DFT results

Compound; Symmetry; Case; measured; Functional; Result
CrP; Fm-3m; -; CrP (Pnma): formation enthalpy = -124.2 kJ/mol (298.15 K, chemical vapour transport equilibria); GGA-PBE; enthalpy of formation -0.19 eV per atom
K-Ag compound K5Ag3; #156; -; -; r²SCAN+D4; computed Eg 0.00 eV
GeSi3O8; #10; -2.4% axial strain in the [100] direction; -; PET-OMat-S (machine-learned potential); "total energy per atom referenced to zero strain 4.523 meV atom⁻¹; tension-positive uniaxial stress -7.106 GPa"
scandium gold germanide (ScAuGe); #186; under 10 GPa pressure; ScAuGe (P63mc) at ambient pressure: volume = 18.34 Å³/atom (diffraction); r²SCAN; volume per atom 17.3 Å^3/atom
aluminum gallium nitride (AlGa5N6); #157; -; -; WC; computed smallest direct gap 2.112 eV
lead aluminum hafnium oxide (PbAl2HfO6); #44; (010) plane strained biaxially by -2%; -; GGA-PBE; "a 5.340 Å; unit-cell parameter b 7.690 Å; lattice parameter c 5.180 Å; ρ_calc 8.362 g/cc; average nearest-neighbor distance 1.963 Å; distance from oxygen to the closest atom in its first coordination shell 1.873 Å"
indium aluminum oxide (InAl3O6); #146; (0001) plane strained biaxially by -2%; -; PBEsol+D3(BJ); "total energy per atom referenced to zero strain 12.16 meV atom⁻¹; direction-averaged in-plane stress σip (positive for tension) -10.66 GPa"
hafnium tin oxide (Hf3SnO8); #115; -; -; GGA-PBE; volume per atom 11.4 Å^3/atom
MoNbSe2S2; #156; P3m1-type order, 20% pairs of dissimilar atoms; -; PBE+D3(BJ); volume per atom 19.1 Å^3/atom
manganese tantalum silicide (Mn4Ta4Si7); #139; -; -; GGA-PBE; volume per atom 13.5 Å^3/atom
tantalum molybdenum nitride (TaMoN2); #187; -; -; GGA-PBEsol; lowest zone-center optical phonon frequency (negative if imaginary) 156.1 cm-1
B2 NiMn; #221; -; volume = 13.23 Å³/atom (diffraction); CHGNet 0.3.0 (machine-learned potential); volume per atom 12.4 Å^3/atom
Ca3GeN; #221; -; volume = 21.53 Å³/atom (diffraction); GGA-PBE; volume per atom 22.4 Å^3/atom
MoSSe; -; free-standing 2D crystal, -3% in-plane biaxial strain; -; DFT-LDA; computed smallest direct gap 1.603 eV
Co-Pd-Ni compound CoPdNi2; #12; -; -; PET-OMat-S (machine-learned potential); enthalpy of formation 0.05 eV per atom
AlBaBO3F2; #190; +1.5% axial strain in the [0001] direction; -; r²SCAN; mean ε_trans -0.244 %